Simulation summary

WTi3Si2Ge2 in Pm; SevenNet-0 (machine-learned potential) (remark: doubtful: it relaxed to a cell whose proportions differ from the given one's by over 8%); mean atomic volume 15.9 Å3/atom
hexagonal NbPBr in P-6m2, No. 187; DFT-LDA; mean atomic volume 19.1 Å3/atom
L12 MgAg3 in Pm-3m; r²SCAN+rVV10; mean atomic volume 17.2 Å3/atom [measured: volume 17.34 Å³/atom (diffraction)]
rhombohedral AlIn3SbN3 in R3m, No. 160; DFT (PBEsol); mean atomic volume 17.9 Å3/atom
monoclinic AgCu4 in C2/m, No. 12; EAM (force field); mean atomic volume 13.0 Å3/atom
monoclinic Mg3Cd4SeTe6 in Cm, No. 8; PBE+D3; mean atomic volume 33.4 Å3/atom
berlinite AlPO4 in P3221, at 5 GPa; DFT (PBE); mean atomic volume 12.1 Å3/atom [measured: AlPO4 (P3121) at ambient pressure: volume 12.86 Å³/atom (diffraction)]
tetragonal LaFeSi in P4/nmm, No. 129, +1% uniaxial strain along [110]; DFT (PBEsol); mean atomic volume 19.2 Å3/atom
Li2Ga in Cmcm, +1% biaxial strain in the (010) plane; r2SCAN meta-GGA (remark: doubtful); mean atomic volume 15.3 Å3/atom [measured: unstrained Li2Ga (Cmcm): volume 15.83 Å³/atom (diffraction)]
trigonal CdZnSe2 in P3m1, No. 156, at 6 GPa; MACE-MPA-0 (machine-learned potential); mean atomic volume 24.3 Å3/atom
rhombohedral TiFeCl6 in R3, No. 146; r²SCAN+rVV10; mean atomic volume 22.8 Å3/atom
Li2FeCo3O8 in R3m; DFT (PBE); mean atomic volume 9.4 Å3/atom